At the PBE+D3(BJ) level, Al incorporated on the In sublattice (Al_In) (site 3 of 3) in ordered In0.75Ga0.25S [P3m1, No. 156] (1 in 12) shows a lattice constant a of 3.777 angstrom, a c-axis length of 16.02 angstrom, an average distance from the dopant site to its 4 nearest neighbors of 2.399 angstrom and a change in average atomic volume of -1.268 %.

At the r2SCAN level, In incorporated on the Ag sublattice (In_Ag) in CaAgGe [P-62m, No. 189] (11.1% In) shows a lattice constant a of 7.127 angstrom, a c-axis length of 4.441 angstrom, an average distance from the dopant site to its 12 nearest neighbors of 3.151 angstrom and a change in average atomic volume of 1.083 %.

According to PBE, Ga incorporated on the Si sublattice (Ga_Si) (site 2 of 4) in ordered Ge0.2Si0.8C [P3m1, No. 156] (1 in 16) has a lattice constant a of 3.132 angstrom, a c-axis length of 12.88 angstrom, an average distance from the dopant site to its 4 nearest neighbors of 2.008 angstrom and a change in average atomic volume of 0.989 %.

According to PBEsol, Pt incorporated on the Ni sublattice (Pt_Ni) in NiCuAl2 [P4/mmm, No. 123] (12.5% Pt) has a lattice constant a of 2.913 angstrom, a c-axis length of 5.878 angstrom, an average distance from the dopant site to its 8 nearest neighbors of 2.557 angstrom and a change in average atomic volume of 1.607 %.

According to PBE, Ni2H [R-3m, No. 166] has a lattice constant a of 2.562 angstrom, a c-axis length of 12.56 angstrom, a density of 8.260 g/cc, a mean nearest-neighbour (NN) spacing of 1.831 angstrom and a min. internuclear distance of 1.831 angstrom.

In experiments on LiMgPtSn (F-43m), a = 6.368 Å (powder X-ray diffraction). At the PBEsol level, LiMgPtSn [F-43m, No. 216] shows a lattice constant a of 6.415 angstrom, a density of 8.679 g/cc, a mean nearest-neighbour (NN) spacing of 2.778 angstrom and a min. internuclear distance of 2.778 angstrom.

At the PBE level, Ga2CO [P3m1, No. 156] shows a lattice constant a of 3.338 angstrom, a c-axis length of 5.318 angstrom, a density of 5.420 g/cc, a mean nearest-neighbour (NN) spacing of 1.990 angstrom and a min. internuclear distance of 1.956 angstrom.

When Ru (P63/mmc) is measured, a = 2.7, c = 4.28 Å (hcp, 298 K). According to PBE, hexagonal close-packed elemental ruthenium has a lattice constant a of 2.719 angstrom and a c-axis length of 4.294 angstrom.

According to PBEsol, Zn substituting for Ga (site 1 of 2) in AlInGa2S6 [R3] (1 in 6) has a lattice constant a of 6.203 angstrom, a c-axis length of 16.85 angstrom, an average distance from the dopant site to its 6 nearest neighbors of 2.537 angstrom and a change in average atomic volume of 0.082 %.

At the PBE+D3(BJ) level, Sb incorporated on the Te sublattice (Sb_Te) (site 5 of 5) in W2Mo2Te5Se3 [Cm, No. 8] (20% Sb) shows a lattice constant a of 27.26 angstrom, a b of 3.371 angstrom, a c-axis length of 5.912 angstrom, an average distance from the dopant site to its 3 nearest neighbors of 2.779 angstrom and a change in average atomic volume of -1.864 %.

According to r2SCAN, Nb2AsP [Imm2] has a lattice constant a of 3.377 angstrom, a b of 3.419 angstrom and a c-axis length of 11.62 angstrom.

According to PBE, Bi incorporated on the Sn sublattice (Bi_Sn) in cubic perovskite strontium tin oxide (1 in 8) has a lattice constant a of 4.146 angstrom, an average distance from the dopant site to its 6 nearest neighbors of 2.128 angstrom and a change in average atomic volume of 2.777 %.